Mg6SnAs [Amm2], Ag substituting for Mg (next to 10 Mg and 2 Sn), 4.17% Ag / TPSS / average DOS within approximately ±0.4 eV of the Fermi level: 0.348 states/eV per atom
Fe₃PtNi₂ [C2/m], (100) surface plane, 3.8 Å thick layer / DFT (PBEsol) / surface energy σ: 2.58 J/m2
BiSbTe₃ [Cm], two-dimensional crystal, 1 monolayer / DFT-LDA / electron affinity χ: 4.53 eV
SnSi₂CGe₂ [I4̄m2] / PET-OMAD-S (machine-learned potential) / C44: 42.63 GPa / VRH Poisson's ratio: 0.345 / Vickers hardness HV from an empirical formula: 4.706 GPa / polycrystalline longitudinal sound velocity: 5.190 km s⁻¹ / polycrystalline shear wave velocity: 2.525 km s⁻¹ / Debye temperature ΘD from the average sound velocity: 317.6 K
cubic V₄GaS₈, (001) surface plane, 14.6 Å thick layer / DFT (PBE) / computed band gap: 0.00 eV; vs observed: bulk V4GaS8 (F-43m): band gap = 0.2 eV (single crystal, 300 K, extrapolation of the optical conductivity edge)
Sc5AlN6 [C2/m] / DFT (PBE) / a-axis lattice constant: 16.33 angstrom / b lattice parameter: 3.148 angstrom / unit-cell parameter c: 5.469 angstrom
CuPt-ordered GaAlAs2 [R3m], neutral Al-on-Ga antisite, 28-atom cell / DFT (PBE) / computed widest band gap in the vicinity of the Fermi level: 0.987 eV / computed occupied-unoccupied gap: 0.987 eV
Hg₂ZnTe₃, thin film exposing the (010) face, approximately 13 Å thick, {110} in cubic notation, with selenium replacing the outermost tellurium / HSE06@PBE / electron affinity χ: 4.23 eV
TiCo₂Be [Fm3̄m] / DFT (PBE) / E_form: -0.44 eV atom⁻¹
Pt₄InSb [C2/m], (010) surface plane, 4.0 Å thick layer / RPBE (remark: doubtful: it includes the strain energy of another functional's geometry) / surface energy σ: 1.09 J/m2
ZrTiO₄ [P2₁], (100) surface plane, 9.7 Å thick layer / DFT-LDA / E_vac − E_VBM: 7.55 eV
BaCuP [P6₃/mmc] / DFT (PBE) / E_form: -0.76 eV atom⁻¹
Ag₂Se [Cmcm], (100) surface plane, 9.2 Å thick layer / HSE06@PBE / E_vac − E_VBM: 6.17 eV
KInS₂ [R3̄m], (112̄0) surface plane, 7.8 Å thick layer / DFT-LDA / computed smallest direct gap: 2.271 eV
HfTiN2O [Cc] / SevenNet-l3i5 (machine-learned potential) / mean atomic volume: 11.7 Å3/atom
YSc₂N₃ [C2/m], point defect Si_N (site 1 of 2), 1 of 15 replaced / DFT (PBE) (remark: doubtful) / energy of substitution: 5.97 eV
W₂Mo₂Se₇Te [Pm], two-dimensional crystal, 1 monolayer / PBE+D3(BJ) / mean distance to the closest neighbouring atom: 2.545 angstrom / vertical height h between the lowest and highest atoms: 3.634 angstrom / a-axis lattice constant: 3.308 angstrom / b lattice parameter: 11.45 angstrom
Sc₂InGaO₆ [P3̄m1], neutral point defect V_O (next to 3 Ga and 1 Sc), 30-atom simulation cell / HSE06 hybrid DFT / computed widest band gap in the vicinity of the Fermi level: 2.575 eV / computed occupied-unoccupied gap: 2.575 eV
rhombohedral Sb [R3̄m] / PET-OMAD-S (machine-learned potential) / mean atomic volume: 29.8 Å3/atom; vs observed: volume = 29.96 Å³/atom (4 K, diffraction)
NaMoO₂ [R3̄m] / DFT (PBEsol) / a-axis lattice constant: 2.826 angstrom / unit-cell parameter c: 17.74 angstrom / density: 6.127 g cm⁻³ / mean distance to the closest neighbouring atom: 2.163 angstrom / smallest interatomic separation: 2.121 angstrom; vs observed: a = 2.92, c = 17.12 Å (α-NaFeO2 type)
Si₂GeSn [Pmma], (100) surface plane, 6.0-Å-thick slab passivated with hydrogen / DFT-LDA / electron affinity χ: 3.95 eV
In₃PAs₂ [Imm2] / DFT (PBE) / E_form: -0.24 eV atom⁻¹
AgCuAl₂ [P4mm], (110) surface plane, 9.9 Å thick layer / WC / average DOS within approximately ±0.2 eV of the Fermi level: 0.439 states/eV per atom
GaTe [R3m], two-dimensional crystal, 1 monolayer / PBE+D3(BJ) / electron affinity χ: 3.79 eV